Calculated properties

* Ca2 N3 P1 [Cmce], (001) slab, 16.8 Å thick layer: LDA CBM depth below vacuum 1.92 eV
* Pt1 Se1 Sn1, slab model of the (100) surface, thickness of about 9 Å, with substitution of the outermost Sn by Si: HISS CBM depth below vacuum 4.63 eV
* ordered K0.5Na0.5CuTe [P-3m1], (11-20) slab, 11.0 Å thick layer: SCAN+rVV10 CBM depth below vacuum 2.75 eV
* Pt1 S1 Se3 Zr1 [Pm], 2D sheet, 1 monolayer: r2SCAN+D3(BJ) (remark: doubtful) CBM depth below vacuum 4.83 eV
* Ba2AuSb [Fm-3m], (110) surface, 8.6 Å film: r2SCAN+D3(BJ) CBM depth below vacuum 2.58 eV
* Cd1 Te1 [Pbca], (010) slab, 9.2 Å thick layer: HSE CBM depth below vacuum 3.53 eV; vs expt.: Cd1 Te1 (F-43m): electron affinity 4.28 eV
* Cl2 Mo1 O2 [Pmc21], 2D sheet, 1 monolayer: LDA CBM depth below vacuum 6.05 eV
* Ag2 Bi1 Sb1 Se4 [Imma], (110) slab, 11.4 Å thick layer: GGA-PBEsol CBM depth below vacuum 4.09 eV
* Al5P2AsSb2 [R3m], (11-20) surface, 8.2 Å film: r²SCAN CBM depth below vacuum 4.17 eV
* F3 Li2 Rb1 [I4/mmm], (100) slab, 3.8 Å thick layer: r²SCAN CBM depth below vacuum 0.60 eV
* Ge1 Si5 [Pmn21], (010) slab, hydrogen-terminated film, 11.6 Å thick: LDA CBM depth below vacuum 3.92 eV
* Cd3S2Se [Cc], (010) surface, 7.3 Å film: GGA-PBEsol CBM depth below vacuum 4.37 eV
* Ba2 O4 Si1 [P21/m], (010) slab, 14.2 Å thick layer: LDA CBM depth below vacuum 2.08 eV
* Li1 Na3 O5 W1 [P-1], (001) slab, 14.1 Å thick layer: HSE CBM depth below vacuum 0.92 eV
* Cd2 Pb1 Se4 Zn1 [Cm], (010) slab, 8.5 Å thick layer: N12 CBM depth below vacuum 3.56 eV
* Ba2 S6 Th1 [P42/nmc], (100) slab, 10.9 Å thick layer: HSE CBM depth below vacuum 2.72 eV
* Fe1 Rb1 S2 [C2/c], (001) slab, 9.5 Å thick layer: r²SCAN CBM depth below vacuum 4.59 eV
* Sc2 Se3 [R-3m], 2D sheet, 1 monolayer: vdW-DF CBM depth below vacuum 4.77 eV
* Cl6 Li1 Ti1 Tl2 [R-3], (10-10) slab, 8.0 Å thick layer: HSE CBM depth below vacuum 3.93 eV
* beta-AgGaO2, (100) slab, 13.6 Å thick layer: optB86b-vdW CBM depth below vacuum 5.51 eV
* In2 S4 Te1 [I4/m], (100) slab, 10.9 Å thick layer: r²SCAN CBM depth below vacuum 4.59 eV
* Cl6 Mg2 Mn1, O(Cl) defect (next to 1 Mg and 2 Mn) in a sheet, on 1 of 18 sublattice sites: LDA CBM depth below vacuum 5.94 eV
* Na3H2I [Immm], (100) surface, 8.6 Å film: rSCAN CBM depth below vacuum 1.12 eV
* In2S3 [R-3c], (11-20) surface, 9.9 Å film: r²SCAN CBM depth below vacuum 5.48 eV